With GW (G0W0@PBE), we obtain for La2GaAlO6 in P4/mmm (at 7.5 GPa) a calculated band gap of 4.76 eV. Experimentally, Pt (Fm-3m) has a C44 of 73.4 GPa (single crystal, 300 K, inelastic X-ray scattering). With rev-vdW-DF2, we obtain for Pt an elastic constant C44 of 79.44 GPa. With PBEsol, we obtain for Ge3Si3N8 in Pm (-2% biaxial strain in the (010) plane) a hole mass (harmonic mean over directions) of 1.118 m_e and a mean in-plane stress, positive in tension of -9.972 GPa. Calculations on Hg2SSe in P3m1 (+3% biaxial strain in the (0001) plane) with Stillinger-Weber (force field) yield an energy relative to the unstrained cell of 14.16 meV/atom and a mean in-plane stress, positive in tension of 2.786 GPa. Calculations on a 2D slab of MoW3Se6Te2 (+1% uniaxial strain in its plane, at right angles to a shortest lattice vector) with PBE (remark: doubtful) yield an ionization energy of 4.79 eV. Calculations on CaZnO2 in P-4m2 (+0.75% biaxial strain in the (001) plane) with PBEsol (remark: without LO-TO splitting) yield a highest zone-center phonon frequency of 474 cm-1. Calculations on GeSiN2O in Cm (+3% biaxial strain in the (001) plane, other dimensions held) with HSE06@PBE yield a calculated smallest direct gap of 4.923 eV. With r²SCAN, we obtain for ZrMoSiGe in Pmmm (at 3 GPa) a lattice constant a of 3.517 Å, a lattice constant b of 3.986 Å, a lattice constant c of 4.638 Å, a density of 7.353 g/cm³, a mean distance to the nearest neighbour of 2.658 Å and a shortest distance from Mo to its first shell of neighbours of 2.658 Å. Calculations on PbB2SnO6 in R-3 with MACE-MPA-0 (machine-learned potential) yield a volume of 12.5 Å³/atom. Calculations on Nb2S5 in I4/mmm (at 2 GPa) with PBEsol yield a change in volume of -3.695 %. With revPBE, we obtain for Ba3TaTi2O9 in P4/mmm (-4.5% uniaxial strain along [100], other dimensions held) (remark: doubtful) a density of states within about 0.4 eV of the Fermi level of 0.186 states/eV per atom. Calculations on Cd5HgTe6 in P-3m1 with MACE-MPA-0 (machine-learned potential) yield a volume of 29.1 Å³/atom. Calculations on Pd2CoNiSn2Si2 in Pm (on the lattice of Pd2CoNiGe2Si2) with LAK yield a density of states within about 0.2 eV of the Fermi level of 0.211 states/eV per atom. In the lab, SrF2 (Fm-3m) shows a volume of 16.26 Å³/atom (diffraction). Calculations on cubic SrF2 in Fm-3m with PBE yield a volume of 16.8 Å³/atom. When KNbO3 (Amm2) is measured, the volume is 12.94 Å³/atom (diffraction). Calculations on KNbO3 in Amm2 with PET-OMAD-S+D3(BJ) (machine-learned potential) yield a volume of 12.6 Å³/atom. Calculations on BaSrHfPbO6 in Pmm2 with MACE-MPA-0 (machine-learned potential) yield a volume of 15.3 Å³/atom. Calculations on InAgTi2O6 in I-42m with r²SCAN yield a density of 6.202 g/cm³, a mean distance to the nearest neighbour of 2.037 Å, a lattice constant a of 5.364 Å, a lattice constant c of 7.712 Å and a mean distance from the In site to its 4 nearest neighbours of 2.178 Å. Calculations on orthorhombic CaHfO3 in Pnma with LDA yield a hole mass (harmonic mean over directions) of 0.807 m_e. With SevenNet-l3i5 (machine-learned potential), we obtain for PbCdTe2 in R3m a lowest optical phonon at the zone centre (negative if imaginary) of 12.90 cm⁻¹. Measurements on LaNiO3 (R-3c) find a = 5.457, c = 13.146 Å (rhombohedral perovskite). Calculations on LaNiO3 in R-3c with PBE+U yield a lattice constant a of 5.564 Å and a lattice constant c of 13.14 Å. With LDA, we obtain for a 2D slab of In2Te3 (on the lattice of Sb2Te3) a work function of 5.60 eV. With PBE+U, we obtain for Mg2CrBiO6 in Cmcm a volume of 13.7 Å³/atom. With Stillinger-Weber (force field), we obtain for CdZnSSe in P3m1 (-0.5% biaxial strain in the (0001) plane) an energy relative to the unstrained cell of 0.504 meV/atom and a mean in-plane stress, positive in tension of -0.680 GPa. Calculations on VNiCu in Imm2 (+3% uniaxial strain along [001], other dimensions held) with PET-OMat-S (machine-learned potential) yield an energy relative to the unstrained cell of 9.767 meV/atom and a uniaxial stress, positive in tension of 8.340 GPa.